DFT results

Q: What does LDA give for CoMn intermetallic (space group #156)?
A: The net moment is 0.53 μB/atom.

Task: estimate the LAK result for MgAu5Ag2 (space group I4/mmm).
Answer: density of states within about 0.2 eV of the Fermi level 0.272 states/eV per atom

Task: estimate the HSEsol result for TaMnAl2 intermetallic (space group #123) (in the unit cell of VMnAl2).
Answer: calculated band gap 0.00 eV

Q: What does r²SCAN+rVV10 give for HgPbS2 (space group P-4m2)?
A: The volume is 30.2 Å³/atom.

In the lab, unstrained Nb2O5 (C2/m) shows a volume of 14.64 Å³/atom (diffraction).
Task: estimate the r²SCAN+rVV10 result for R-Nb2O5 (space group C2/m) (-1.5% biaxial strain in the (100) plane).
Answer: volume 13.7 Å³/atom

Q: What does r2SCAN give for Ti3Ni13 (space group P-6m2)?
A: The net moment is 0.19 μB/atom.

Task: estimate the LDA (VWN) result for In5N3As2 (space group #160).
Answer: density of states within about 0.2 eV of the Fermi level 0.164 states/eV per atom

Q: What does r²SCAN+rVV10 give for CuNi5Al2 intermetallic (space group #139) (remark: doubtful: it includes the strain energy of another functional's geometry)?
A: The energy of formation is -0.39 eV/atom.

Task: estimate the PBEsol+DMFT result for La2NiVO6 (space group R-3) (at 3 GPa).
Answer: largest lasting moment of a d shell in the paramagnet 1.835 μB and largest instantaneous moment of a d shell 1.889 μB

Task: estimate the r2SCAN result for CaNiSb2 (calcium nickel antimonide) (space group #129).
Answer: energy of formation -0.61 eV/atom

Q: What does LDA give for USbS (space group #139)?
A: The density of states within about 0.2 eV of the Fermi level is 2.034 states/eV per atom, the spin polarisation near the Fermi level is 86.30 % and the largest spin moment on one atom is 2.062 μB.

Task: estimate the PET-OMat-S (machine-learned potential) result for Co4CuAl3 intermetallic (space group #99).
Answer: bulk modulus 146 GPa